First-principles data

Calculations on barium zirconium sulfide (Cmmm, #65) with hybrid DFT (HSE06) yield a ρ of 4.250 g/cm3, an average distance from each atom to its closest neighbor of 2.650 Å, a lattice constant a of 6.920 Å, a lattice constant b of 14.70 Å, a unit-cell parameter c of 4.988 Å and an average distance from the Zr site to its 6 nearest neighbors of 2.533 Å.
With r²SCAN+D3(BJ)-ATM+SOC, we obtain for InB3P2As2 (P3m1, #156) a V/N of 15.7 Å^3/atom.
With DFT-PBEsol, we obtain for LiAg3TiS4 (P-43m, #215) a mean high-frequency relative permittivity of 6.071, a direction-averaged n(0) of 2.464 and a signed birefringence (n_ε − n_ω) of 0.000.
With r²SCAN+rVV10, we obtain for h-boron nitride (P63/mmc, #194) (+3.6% uniaxial strain along [1-100]) a mean ε_trans of -0.388 %.
Calculations on RbNaAuSb (Ama2, #40) with r²SCAN+D4 (remark: doubtful) yield a mean high-frequency relative permittivity of 8.035 and a direction-averaged n(0) of 2.835.
Calculations on YScPt2Sb2 (P-4m2, #115) with DFT-PBEsol yield a polycrystalline shear wave velocity of 2.421 km s⁻¹ and a θ_D from elastic constants of 286.6 K.
With DFT (r2SCAN), we obtain for SRO (Imma, #74) a theoretical bandgap energy of 0.00 eV. Experiment gives SrRuO3 (Pnma) a band gap of 0 eV (a metal, no gap).
With DFT (r2SCAN), we obtain for LaNiSb (F-43m, #216) a bulk modulus of 84 GPa.
With HISS, we obtain for TaGeSi (C2/c, #15) a DOS within ~0.2 eV of E_F of 0.197 states/eV per atom.
Calculations on cubic boron arsenide with WC yield a V/N of 13.6 Å^3/atom. Experimentally, BAs (F-43m) has a volume of 13.63 Å³/atom (diffraction).
With DFT-PBEsol, we obtain for L12 Pt3Ag a wavenumber of the lowest-lying optical phonon at the Brillouin zone centre (negative if imaginary) of 124.3 cm⁻¹.
Calculations on LaSeO3F (P-1, #2) with hybrid DFT (HSE06) yield a theoretical smallest valence-to-conduction band gap at the same k-point of 5.792 eV.